First-principles data

We ran r2SCAN meta-GGA on the (10-10) surface of Ti4PN3 [P63/mmc] and found that its surface energy σ is 1.85 J m-2.
We ran HSE06, on the structure from r²SCAN, of the electrons alone, at long wavelengths on α-aluminium oxide and found that its n_HSE06 is 1.745 and its HSE06 birefringence is 0.008. Measurements on it find a refractive index of 1.77 (sapphire, visible) and a size of the birefringence of 0.008 (sapphire, single crystal, at 1053 nm).
We ran r2SCAN meta-GGA on Cr5Se6S2 [P-3m1] and found that its E_FM − E_min (minimum over collinear and non-collinear orders) is 12 meV per magnetic atom.
We ran r²SCANh on Ag2BeSiTe4 [I-4] and found that its atomic volume is 28.0 Å3/atom.
We ran r2SCAN meta-GGA on Zr3Ta2C5 [R-3m] and found that its modulus of rigidity is 204 GPa and its Young's modulus is 490 GPa.
We ran r²SCAN+rVV10 on the Ag3AsSe4 (0 1 0) surface [Pmn2_1] and found that its surface energy σ is 0.27 J m-2.
When Hf2GeSb3 [P-4m2] is calculated with r²SCAN with spin-orbit coupling, the r2SCAN mean spin splitting at E_F is 35 meV.
We ran r²SCAN+DMFT at 600 K with a fixed double counting, paramagnetic, with an assumed rate for phonons on CaTm3Mn4Si4 [P4mm] and found that its DMFT resistivity at 600 K is 249 μΩ·cm and its S (DMFT, 600 K) is -5 uV/K.
When YIn3S6 [P21/m] is calculated with HSE06 with spin-orbit coupling where it matters, averaged at 300 K, over all directions, the direction-averaged hole mass from HSE06 is 1.39 mₑ.
When In6Se7 [P2_1/m] is calculated with HSE06 hybrid DFT, the theoretical smallest valence-to-conduction band separation at the same k-point is 0.50 eV, the theoretical electronic band gap E_g with SOC included is 0.50 eV, the mass density is 6.00 g/cc and the energy relative to the most stable decomposition products is 59 meV per atom. Experimentally, it has a smallest direct gap of 0.77 eV (300 K, microthermoreflectance) and a band gap of 0.34 eV (monoclinic, In6Te7 type, indirect).
We ran r²SCAN+rVV10 on MgBeSn2Sb4 [I-4] and found that its incompressibility is 47 GPa.
When the ordered LaTe0.75S0.25 (01-15) surface [R-3m] is calculated with r²SCAN+rVV10, the E_vac − E_F is 2.86 eV.